DFT results

At the DFT-PBEsol level, a CdSbS2Br(010) slab (C2/m) (5.9 Å film) shows a valence band maximum below the vacuum level of 5.75 eV. According to PBE0, calcite-type InBO3 (R-3c) has a theoretical largest energy gap near the Fermi level of 5.472 eV and a theoretical gap between the highest occupied and lowest unoccupied levels of 5.472 eV. In experiments on it, the band gap is 5.4 eV (powder). At the DFT-PBEsol level, an InCu3O2(0001) slab (R-3m) (9.7 Å film) shows a surface energy per unit area of 0.17 J m⁻². According to DFT-PBEsol, a RuNi2Si6(100) slab (I4/mmm) (3.9 Å film) (remark: doubtful: it includes the strain energy of another functional's geometry) has a surface energy per unit area of 1.60 J m⁻². At the HSEsol level, a 2H-ScCuO2(11-20) slab (8.0 Å film) shows a valence band maximum below the vacuum level of 4.85 eV. According to DFT (LDA), the (110) surface of W (Im-3m) (4.5 Å film) has a DOS within ~0.2 eV of E_F of 0.984 states/eV per atom. At the PET-MAD-S 1.6 (machine-learned potential) level, a MgZnSe2(10-10) slab (P63mc) (7.2 Å film) shows a surface energy per unit area of 0.49 J m⁻². According to PET-MAD-S 1.6 (machine-learned potential), neutral B_i in face-centered cubic Pt (27-atom cell, from the pure elements) has a formation energy E_f of -0.73 eV.